Calculated properties

Calculations on monoclinic lead metavanadate (PbV2O6) in C2/m with r2SCAN+rVV10 yield a mean atomic volume of 13.7 Å^3/atom. With r2SCAN meta-GGA, we obtain for orthorhombic calcium gallium oxide (Ca3Ga4O9) in Cmm2 a mean atomic volume of 13.3 Å^3/atom. In the lab, Ca3Ga4O9 (Cmm2) shows a volume of 13.39 Å³/atom (diffraction). With r2SCAN meta-GGA, we obtain for tetragonal potassium strontium tantalum oxide (K2SrTa2O7) in I4/mmm a mean atomic volume of 14.4 Å^3/atom. Experiment gives it a volume of 14.42 Å³/atom (diffraction). Calculations on orthorhombic NO3Sr2Ta in Cmcm with r2SCAN meta-GGA yield a mean atomic volume of 14.8 Å^3/atom. Calculations on ZnSiAsP in Cc with r2SCAN meta-GGA yield a mean atomic volume of 20.1 Å^3/atom. With r2SCAN meta-GGA, we obtain for hexagonal Ge3O9RbTa in P-6c2 a mean atomic volume of 15.8 Å^3/atom. As measured, it has a volume of 15.51 Å³/atom (diffraction). With r2SCAN+U+rVV10, we obtain for CrI2 in C2/m a mean atomic volume of 33.8 Å^3/atom. Measurements on CrI2 (Cmc21) find a volume of 33.43 Å³/atom (diffraction). Calculations on monoclinic barium strontium copper oxide (BaSrCuO3) in C2/m with r2SCAN meta-GGA yield a mean atomic volume of 15.7 Å^3/atom. Calculations on monoclinic zinc tungsten oxide (ZnW2O6) in Cc with r2SCAN+U yield a mean atomic volume of 11.8 Å^3/atom. With r2SCAN+rVV10, we obtain for gamma-nitrogen a mean atomic volume of 20.1 Å^3/atom. With r2SCAN meta-GGA, we obtain for zircon-type calcium chromate a mean atomic volume of 13.6 Å^3/atom. Experimentally, it has a volume of 13.89 Å³/atom (diffraction). With r2SCAN+rVV10, we obtain for trigonal InSb2Se3 in P-3m1 a mean atomic volume of 27.5 Å^3/atom. Calculations on trigonal gadolinium trihydride (GdH3) in P-3c1 with r2SCAN meta-GGA yield a mean atomic volume of 10.0 Å^3/atom. When it is measured, the volume is 10.13 Å³/atom (diffraction). Calculations on rhombohedral intermetallic Ir3Cu in R-3m with r2SCAN meta-GGA yield a mean atomic volume of 13.7 Å^3/atom. Calculations on Lu2Mo3O12 in C2/c with r2SCAN meta-GGA yield a mean atomic volume of 12.9 Å^3/atom. Calculations on tetragonal Ag2CdS4Si in I-42m with r2SCAN meta-GGA yield a mean atomic volume of 22.3 Å^3/atom. With r2SCAN meta-GGA, we obtain for orthorhombic CaCuSSe2Y in Cmcm a mean atomic volume of 22.1 Å^3/atom. With r2SCAN meta-GGA, we obtain for δ-Al3Pd2 a mean atomic volume of 15.9 Å^3/atom. With r2SCAN meta-GGA, we obtain for Hg(OH)F in P212121 a mean atomic volume of 12.8 Å^3/atom. Experimentally, it has a volume of 12.59 Å³/atom (diffraction). With r2SCAN+rVV10, we obtain for tetragonal thallium aluminum selenide (TlAlSe2) in I4/mcm a mean atomic volume of 25.9 Å^3/atom. With r2SCAN+rVV10, we obtain for monoclinic tellurium dioxide (TeO2) in C2/c a mean atomic volume of 15.3 Å^3/atom. As measured, TeO2 (P41212) has a volume of 14.66 Å³/atom (diffraction). With r2SCAN meta-GGA, we obtain for monoclinic silver copper fluoride (AgCu2F6) in C2/m a mean atomic volume of 12.8 Å^3/atom. Calculations on hexagonal chromium arsenide (Cr2As) in P-62m with r2SCAN meta-GGA yield a mean atomic volume of 15.2 Å^3/atom. As measured, Cr2As (P4/nmm) has a volume of 13.64 Å³/atom (diffraction). Calculations on MgNb2O4 in Pbcm with r2SCAN meta-GGA yield a mean atomic volume of 11.3 Å^3/atom. Calculations on cubic barium bismuth scandium oxide (Ba2BiScO6) in Fm-3m with r2SCAN meta-GGA yield a mean atomic volume of 14.7 Å^3/atom. Calculations on monoclinic Ca2CuO8P2 in C2/m with r2SCAN meta-GGA yield a mean atomic volume of 12.8 Å^3/atom. With r2SCAN+U, we obtain for orthorhombic GeO4V in Cmmm a mean atomic volume of 9.6 Å^3/atom. With r2SCAN+rVV10, we obtain for orthorhombic BaCuLaSSe2 in Cmcm a mean atomic volume of 26.2 Å^3/atom. Calculations on kesterite-type copper zinc silicon selenide with r2SCAN meta-GGA yield a mean atomic volume of 21.1 Å^3/atom. With r2SCAN+rVV10, we obtain for Na2Te in Fm-3m a mean atomic volume of 31.6 Å^3/atom. In experiments on it, the volume is 32.60 Å³/atom (diffraction). Calculations on trigonal zinc perrhenate (ZnRe2O8) in P-3m1 with r2SCAN+rVV10 yield a mean atomic volume of 15.4 Å^3/atom. With r2SCAN meta-GGA, we obtain for triclinic BLiO3Zn in P-1 a mean atomic volume of 9.8 Å^3/atom.